Computed values

Crystal & Space group & System & Method & Volume [Å^3/atom] & lab value \\
\hline
monoclinic Sc$_2$GeSiO$_7$ & Cm & - & MACE-MPA-0 (machine-learned potential) & 12.3 & - \\
antiperovskite Sc3InB & Pm-3m & at 3 GPa & AM05 & 19.3 & Sc3InB (Pm-3m) at ambient pressure: volume 18.96 Å³/atom (diffraction) \\